Computed values

ordered Ga0.25Sc0.25In0.5N (Cm, No. 8), (100)-plane biaxial strain: +1% / HSE / theoretical smallest direct gap 2.539 eV / total energy per atom referenced to zero strain 3.236 meV per atom / average in-plane stress (tensile positive) 4.449 GPa
GaAl3N4 (C2/m), -0.5% biaxial strain in the (001) plane / MGGAC / theoretical smallest direct gap 4.938 eV [measured: Al0.75Ga0.25N (alloy, wurtzite, P63mc): band gap = 5.25 eV (film, 300 K, deep-UV photoluminescence)]
CuAl2Se3I (Cm) / TPSS / theoretical smallest direct gap 1.396 eV
Mg2SeTe (R-3m), -1.6% biaxial strain in the (0001) plane / TASK / theoretical smallest direct gap 3.360 eV
K5AgO2Po (P4/mmm, No. 123) / optB88-vdW / theoretical smallest direct gap 1.426 eV
ordered CdSiP1.5As0.5 (C2, No. 5), lattice parameters set to Mg2Si2P3As values / HSE / theoretical smallest direct gap 1.748 eV
Sr4SbTe2Cl (I4/mmm, No. 139), (100)-plane biaxial strain: +2.4% / GLLB-SC / theoretical smallest direct gap 2.911 eV
In4Si3GeO14 (Pm) / HSE / theoretical smallest direct gap 4.077 eV
BaAg2GeS2Te2 (C2, No. 5) / GGA-PBEsol / theoretical smallest direct gap 0.353 eV
ordered K0.5Li0.5CuBr2 (I222, No. 23) / GGA-PBEsol / theoretical smallest direct gap 2.751 eV
KLaO2 (P63/mmc, No. 194) / HSE / theoretical smallest direct gap 5.304 eV
bismuth selenobromide (P63mc, No. 186) / r2SCAN50 / theoretical smallest direct gap 3.828 eV [measured: BiSeBr (Pnma): smallest direct gap = 1.54 eV (film, room-temperature photoluminescence peak)]
3R-molybdenum diselenide, ε_biax = +2.4% in the (0001) plane, all other strains zero / DD-RSH-CAM / theoretical smallest direct gap 1.609 eV [measured: unstrained MoSe2 (P63/mmc): smallest direct gap = 1.57 eV (300 K, A exciton transition energy, exciton binding not added)]
CsBaSb (P4/nmm, No. 129) / TASK / theoretical smallest direct gap 2.342 eV
ScZn2SbO6 (R3), +3.6% uniaxial strain along [0001] / DD-RSH-CAM / theoretical smallest direct gap 5.763 eV
ordered Ge0.75Si0.25 (P-4m2, No. 115), under 2 GPa pressure / DFT-LDA / theoretical smallest direct gap 0.548 eV
AlBP2 (R3m) / B3LYP / theoretical smallest direct gap 2.876 eV
Sc6WO12 (R-3, No. 148) / DFT-LDA / theoretical smallest direct gap 3.262 eV
Zn6SSe4Te (P3m1) / GGA-PBEsol / theoretical smallest direct gap 0.369 eV
copper nitride (Pm-3m, No. 221), ε = +3% along [111], all other strain components zero / r²SCAN / theoretical smallest direct gap 0.771 eV [measured: Cu3N (Pm-3m): smallest direct gap = 2.15 eV (film, direct, activated reactive evaporation)]
CsBeP (P4/nmm, No. 129) / DD-r2SCANH / theoretical smallest direct gap 1.244 eV
WMo2S4Te2 (Cm), +1% uniaxial strain along [010] / rVV10 / theoretical smallest direct gap 1.207 eV
ordered ZnS0.25Se0.5Te0.25 (P3m1, No. 156) / r²SCAN / theoretical smallest direct gap 0.888 eV
Sc2InBN4 (Pm) / AM05 / theoretical smallest direct gap 1.238 eV